GGA-PBE run on MgCdZn₂S₄ (space group Pm, monoclinic) finished: lattice constant a = 5.613 angstrom, lattice constant b = 3.967 angstrom, unit cell dimension c = 7.993 angstrom
GGA-PBE run on Cd₈S₄Se₃Te (space group Pm, monoclinic), P dopant on a Se site (P_Se) (site 1 of 3), 1 out of 6 finished: calculated largest gap near EF = 0.371 eV, calculated energy gap between occupied and unoccupied states = 0.000 eV
r²SCAN run on ZrGeTe₄ (space group Cmc2₁, orthorhombic), (110)-oriented surface, t_film = 3.8 Å finished: calculated energy band gap = 1.31 eV; vs experiment: ZrGeTe4 (Cmc21): optical gap 0.5 eV (roughly, an indirect gap, at room temperature, from a Tauc plot, on bulk flakes)
GGA-PBEsol run on Li₃SbSe₃ (space group R3̄, rhombohedral) finished: formation enthalpy = -0.85 eV per atom
GGA-PBEsol run on TiTaCN (space group R3m, rhombohedral), (112̄0)-oriented surface, t_film = 4.6 Å finished: work function φ = 3.96 eV
r²SCAN run on LaBi3Al4O12 (space group Im-3m) (remark: doubtful: the cell and its end members may not have kept one structure) finished: LaAlO₃–BiAlO₃ mixing energy (Pm3̄m endmembers as reference) = -2.017 meV atom⁻¹
PBE0@PBE run on tetragonal lanthanum orthoniobate finished: calculated direct band gap = 7.014 eV; vs experiment: LaNbO4 (monoclinic fergusonite, C2/c): band gap 4.35 eV (powder, UV-vis diffuse reflectance)
rSCAN run on zinc-blende gallium monophosphide (space group F4̄3m, cubic), (110)-oriented surface, t_film = 9.7 Å finished: conduction band minimum below the vacuum level = 4.38 eV; vs experiment: electron affinity 3.45 eV (single crystal, (110) face, cleaved surface, approximate preliminary value, photoemission)
GGA-PBE run on GdRuPdSi₂ (space group I4̄m2, tetragonal), neutral Pd-on-Si antisite (Pd_Si), supercell size: 25 atoms, reference: pure elements finished: formation energy E_f = 1.27 eV
SevenNet-l3i5 (machine-learned potential) run on CoCu (space group P6̄m2, hexagonal), (112̄0)-oriented surface, t_film = 8.6 Å finished: surface energy σ = 1.92 J m⁻²
rVV10 run on MnFeSSe (space group Pmm2), sheet, 2 layers (remark: doubtful: the run may have ended in a false, metastable or unconverged electronic or spin state) finished: D(E) averaged from about 0.2 eV below to about 0.2 eV above EF = 1.044 states/eV per atom, spin polarization around the Fermi energy = -58.20 %, maximum spin magnetic moment on a single atom = 1.393 μ_B
PBE+D3(BJ) run on PdTaNbS6 (space group Cm), sheet, 1 layer finished: energy of cleavage = 0.52 J m⁻²
LDA run on beta-Ge3N4 (space group P63/m), (0001) surface, 7.7 Å film finished: mean nearest-neighbour distance = 1.784 angstrom, distance between the top and bottom atomic planes of the slab = 6.771 angstrom, minimum distance between any two atoms = 1.715 angstrom
GGA-PBE run on Ta3ZrNb2N3 (space group Cm) finished: D(E) averaged from about 0.4 eV below to about 0.4 eV above EF = 0.343 states/eV per atom
MS2 run on InGaTe₂, two-dimensional structure (remark: doubtful: it includes the strain energy of another functional's geometry) finished: formation enthalpy = -0.30 eV per atom
GGA-PBE run on V₆SiAs (space group Pm3̄, cubic), Ge dopant on an As site (Ge_As), 1 out of 4 (remark: doubtful) finished: D(E) averaged from about 0.4 eV below to about 0.4 eV above EF = 0.988 states/eV per atom